Computed values

Within r²SCAN-L, HfInSe2 (R3m) is found to have a density of states within about 0.2 eV of the Fermi energy of 0.421 states/eV per atom and an average Fermi velocity of 4.927 10⁵ m/s.

SrMg2Ag4 (I4/mmm) was studied in HISS (remark: doubtful), where its density of states within about 0.2 eV of the Fermi energy equals 0.287 states/eV per atom.

Within r²SCAN+rVV10, the (110) surface plane of MgPtPdGe (F-43m) (d_slab = 4.4 Å) is found to have a density of states within about 0.2 eV of the Fermi energy of 0.567 states/eV per atom.

The (10-10) surface plane of MgZrSb2 (P-3m1) (d_slab = 10.6 Å) was studied in r²SCAN+SOC, where its density of states within about 0.2 eV of the Fermi energy equals 0.315 states/eV per atom.

The (110) surface plane of Ti2CrIr (Fm-3m) (d_slab = 6.4 Å) was studied in r2SCAN, where its density of states within about 0.2 eV of the Fermi energy equals 0.759 states/eV per atom, its DOS spin polarization near E_F equals -19.79 % and its largest single-site spin moment (m_max) equals 3.637 Bohr magnetons.

NiAgSe3 (C2/m) was studied in LDA, where its density of states within about 0.2 eV of the Fermi energy equals 0.436 states/eV per atom.

The (100) surface plane of TiPt7 (I4/mmm) (d_slab = 9.7 Å) was studied in LDA, where its density of states within about 0.2 eV of the Fermi energy equals 0.890 states/eV per atom.

Within r2SCAN, the (001) surface plane of Au4Al (P213) (d_slab = 13.8 Å) is found to have a density of states within about 0.2 eV of the Fermi energy of 0.304 states/eV per atom.

The (100) surface plane of Zr2AuAg (I4/mmm) (d_slab = 6.3 Å) was studied in r²SCAN+SOC (remark: doubtful), where its density of states within about 0.2 eV of the Fermi energy equals 1.125 states/eV per atom.

Within r2SCAN, Nb2CN (P3m1) is found to have a density of states within about 0.2 eV of the Fermi energy of 0.352 states/eV per atom.

The (001) surface plane of beta-LiSn (d_slab = 10.7 Å) was studied in PBEsol (remark: doubtful), where its density of states within about 0.2 eV of the Fermi energy equals 0.466 states/eV per atom.

B19 TiAu (Pmma) was studied in HSE12s, where its density of states within about 0.2 eV of the Fermi energy equals 0.530 states/eV per atom, its DOS spin polarization near E_F equals -16.00 % and its largest single-site spin moment (m_max) equals 1.212 Bohr magnetons. In experiments on TiAu (Pmma), the ordered moment is 0.15 μB (orthorhombic Pmma, for Ti, neutron diffraction).

Within MS0, a 2D form of CrSb3S8 (R-3m) (1 monolayer) is found to have a density of states within about 0.2 eV of the Fermi energy of 0.271 states/eV per atom, a DOS spin polarization near E_F of -1.32 % and a largest single-site spin moment (m_max) of 2.625 Bohr magnetons.

The (11-20) surface plane of Hf2PSe (R3m) (d_slab = 3.6 Å) was studied in r2SCAN (remark: doubtful), where its density of states within about 0.2 eV of the Fermi energy equals 0.377 states/eV per atom.

Within PBEsol, the (10-10) surface plane of FePt2 (P-62m) (d_slab = 12.7 Å) is found to have a density of states within about 0.2 eV of the Fermi energy of 0.853 states/eV per atom, a DOS spin polarization near E_F of -43.56 % and a largest single-site spin moment (m_max) of 3.188 Bohr magnetons.

Within r2SCAN, the (10-10) surface plane of Ca4RhAg3 (R-3m) (d_slab = 7.3 Å) (remark: doubtful) is found to have a density of states within about 0.2 eV of the Fermi energy of 0.363 states/eV per atom.